Crystal	Symmetry	experiment	Functional	Volume [Å³/atom]
Ir1 Pt1 Si2 Ta1 Ti1	Pmm2, #25	-	HSE06	17
Cu1 Nb1 O3	R3c, #161	Cu1 Nb1 O3 (C2/m): volume = 13.54 Å³/atom (diffraction)	r2SCAN+U	11
N2 Sr1 Zr1	R-3m, #166	-	HSE06	14
Na4NiO3	Cc	-	r2SCAN+U	15
In6 Ir1 O12	R-3, #148	-	r2SCAN	12
Fe2TaSi	Fm-3m	-	r2SCAN	12
Ge6 Ni1 Tm2	Cmce, #64	-	r2SCAN	18
Sc2Zr8Ir9AuSb10	Cm	-	r2SCAN+rVV10	21
Cd1 Ge1 Te2	P3m1, #156	-	r2SCAN+rVV10	31
In1 Mg1 N2	I-42d, #122	-	r2SCAN+rVV10	14
PbPoSe3	R3m	-	r2SCAN+rVV10	29
chalcopyrite BeSnAs2	-	-	HSE06+D3	21
Ba3Hg5	P63/mcm	-	r2SCAN	36
vanadium oxytrifluoride (VOF3)	P-421m, #113	VOF3 (P21/c): volume = 13.02 Å³/atom (183 K, diffraction)	r2SCAN	13
Pt3 Rh1 W2	C2, #5	-	r2SCAN	15
Nb4 Sn2 Ti1 W1	P-4m2, #115	-	r2SCAN	18
antiperovskite Ti3InN	-	-	PBEsol	14
Ga3 N6 Na1	Pmn21, #31	-	r2SCAN	12
N20 Ti11	P4/mmm, #123	-	r2SCAN	11
Ca1 La1 O2	Fd-3m, #227	-	r2SCAN	15
Al4 Ni1 Si1 Ti2	Pmmm, #47	-	PBEsol	14
cobalt monogermanide (CoGe)	P-62m, #189	-	r2SCAN	14
Ac4 H12 Rh1	Im-3m, #229	-	r2SCAN	13
Rh1 Sn1	P-62m, #189	Rh1 Sn1 (P213): volume = 16.92 Å³/atom (diffraction)	r2SCAN	19